{"compound": "trigonal Ta3NaAg2O9", "space_group": "P-3m1", "method": "r2SCAN-L", "V/N [Å3/atom]": 12}
{"compound": "trigonal Al2InP2Sb", "space_group": "P3m1", "system": "(0001)-plane biaxial strain: +1.2%", "method": "DFT-PBEsol", "V/N [Å3/atom]": 25}
{"compound": "hexagonal Al2In3Zr3", "space_group": "P-62m", "method": "DFT-r2SCAN", "V/N [Å3/atom]": 21}
{"compound": "trigonal Ti5WN3", "space_group": "P3m1", "method": "MACE-MPA-0 (machine-learned potential)", "V/N [Å3/atom]": 12}
{"compound": "monoclinic Ga2In3AlAs2P4", "space_group": "C2", "method": "DFT-HSE06", "V/N [Å3/atom]": 24}
{"compound": "Ag9Au", "space_group": "P4/mmm", "method": "DFT-PBEsol", "V/N [Å3/atom]": 17}
{"compound": "BaLaRh2Ge2", "space_group": "P4mm", "method": "PET-OMAD-S (machine-learned potential)", "V/N [Å3/atom]": 24}
{"compound": "In3AlN3Sb", "space_group": "P3m1", "method": "DFT-HSE06", "V/N [Å3/atom]": 18}
{"compound": "tetragonal CuAl", "space_group": "I41/amd", "method": "DFT-r2SCAN", "V/N [Å3/atom]": 13, "experiment": "CuAl (C2/m): volume 14.03 Å³/atom (diffraction)"}
{"compound": "tetragonal GaZn2LiSe4", "space_group": "I-42m", "method": "DFT-PBEsol", "V/N [Å3/atom]": 23}
{"compound": "Rb2KTeH", "space_group": "P4/mmm", "system": "+3% uniaxial strain along [100]", "method": "SevenNet-l3i5 (machine-learned potential)", "V/N [Å3/atom]": 36}
{"compound": "tetragonal Cu2CoCaO4", "space_group": "P4/mmm", "method": "DFT-r2SCAN", "remark": "doubtful", "V/N [Å3/atom]": 12}
{"compound": "cubic AuCs", "space_group": "Fm-3m", "method": "DFT-r2SCAN", "V/N [Å3/atom]": 48, "experiment": "AuCs (Pm-3m): volume 38.71 Å³/atom (diffraction)"}
{"compound": "trigonal ZrTa2Si2C5", "space_group": "P3m1", "method": "DFT-HSE06", "V/N [Å3/atom]": 13}
{"compound": "hexagonal MgBaOPo", "space_group": "P63mc", "system": "(0001)-plane biaxial strain: +3%", "method": "HISS+SOC", "V/N [Å3/atom]": 29}
{"compound": "Cs2KCo3Se6", "space_group": "C2/m", "system": "-2.4% biaxial strain in the (100) plane", "method": "DFT-PBEsol", "V/N [Å3/atom]": 21}
{"compound": "trigonal Al3InN3Sb", "space_group": "P3m1", "method": "DFT-PBEsol", "V/N [Å3/atom]": 16}
{"compound": "Y3Sc2Al2N7", "space_group": "I4/mmm", "method": "r2SCAN+D3(BJ)", "V/N [Å3/atom]": 12}
{"compound": "SrCaO4", "space_group": "P2/c", "method": "DFT-HSE06", "V/N [Å3/atom]": 14}
{"compound": "orthorhombic Y4AsBi2Sb", "space_group": "Cmmm", "method": "DFT-r2SCAN", "V/N [Å3/atom]": 29}
{"compound": "trigonal LuLa2O3", "space_group": "P-3m1", "method": "MACE-MPA-0 (machine-learned potential)", "V/N [Å3/atom]": 16}
{"compound": "tetragonal PtS", "space_group": "P42/mmc", "method": "optB88-vdW", "V/N [Å3/atom]": 19, "experiment": "volume 18.36 Å³/atom (diffraction)"}
{"compound": "PtCuZn", "space_group": "I4mm", "method": "DFT (LDA)", "V/N [Å3/atom]": 13}
{"compound": "CsRb3H4Se4", "space_group": "P1", "method": "DFT-r2SCAN", "V/N [Å3/atom]": 31}